Computed values

compound & symmetry & system & functional & remark & result & measured \\
\hline
cubic perovskite lead metastannate & - & - & HSE & - & calculated smallest direct gap 3.754 eV & PbSnO3 (Fd-3m): band gap 2.8 eV (powder, UV-vis diffuse reflectance) \\
Sr$_3$PSb & #59 & - & GGA-PBEsol & - & calculated smallest direct gap 0.852 eV & - \\
Sr$_2$Cr$_2$O$_5$ & #47 & FM & r²SCAN & - & calculated band gap 0.00 eV & - \\
CrSi2-type WAl$_2$ & - & at p = 2 GPa & r²SCAN & - & lattice constant a 4.812 Å; lattice constant c 6.733 Å; density 8.774 g/cm³; mean distance to the nearest neighbour 2.636 Å; shortest distance from Al to its first shell of neighbours 2.636 Å; longest distance from Al to its first shell of neighbours 2.804 Å & WAl2 (P6422) at ambient pressure: a = 4.742, c = 6.606 Å (X-ray diffraction) \\
V4C2InSn & P-6m2 & on the lattice of V4C2SnGe & GGA-PBEsol & - & elastic constant C33 356.1 GPa; elastic constant C44 157.8 GPa; Poisson's ratio (Hill average) 0.282; longitudinal speed of sound in a polycrystal 6.630 km/s; transverse speed of sound in a polycrystal 3.651 km/s; elastic Debye temperature 524.5 K & - \\
Cu$_2$CdGeTe$_4$ & #82 & - & r²SCAN & - & volume 28.8 Å³ per atom & - \\
Ni & Fm-3m & - & GGA-PBEsol & - & bulk modulus 227 GPa & bulk modulus 177 GPa (298 K) \\
Ga$_2$InP$_2$As & #25 & - & PET-MAD-S 1.6 (machine-learned potential) & without LO-TO splitting & top optical phonon 364 cm⁻¹ & - \\